Crystal & Symmetry & Functional & Atomic volume [Å^3/atom] & experimental value \\
\hline
SrAlTaO5 & C2/c & HSE & 13.3 & - \\
monoclinic SrCa$_{2}$TeO$_{6}$ & Pc, no. 7 & r²SCAN & 13.5 & - \\
orthorhombic ZnBe$_{2}$O$_{3}$ & Cmcm, no. 63 & r2SCANh & 9.1 & - \\
orthorhombic Ca$_{7}$Tl$_{3}$N$_{2}$ & Cmmm, no. 65 & GGA-PBE & 25.1 & volume 24.67 Å³/atom (diffraction) \\
monoclinic NaCaVF$_{5}$ & C2/m, no. 12 & r2SCAN+U & 14.0 & - \\
trigonal Mg$_{2}$MnPBr$_{3}$ & P$\bar{3}$m1, no. 164 & r2SCAN+rVV10 & 23.4 & - \\
cubic Cs$_{2}$SnBr$_{6}$ & - & vdW-DF3-opt2 & 34.6 & - \\
Ce2Cd2Ga6Sb9 & P-3m1 & GGA-PBE & 30.9 & - \\
UAs & R-3m & r²SCAN & 25.7 & UAs (Fm-3m): volume 23.96 Å³/atom (diffraction) \\
orthorhombic YFeGeSi & Cmcm, no. 63 & r²SCAN & 17.0 & - \\
cubic Li$_{4}$In$_{3}$I$_{13}$ & P$\bar{4}$3m, no. 215 & GGA-PBE & 87.2 & - \\
orthorhombic AcPt & Pnma, no. 62 & GGA-PBE & 28.1 & - \\
rhombohedral LiV$_{2}$F$_{6}$ & R3, no. 146 & r2SCAN+U & 11.7 & - \\
orthorhombic KFe$_{2}$F$_{6}$ & Cmmm, no. 65 & r²SCAN & 14.0 & - \\
triclinic NbW$_{3}$O$_{8}$ & P1, no. 1 & r²SCAN & 11.3 & - \\
Rb2CuMnCl6 & I4/mmm & r2SCAN+U+rVV10 & 24.1 & - \\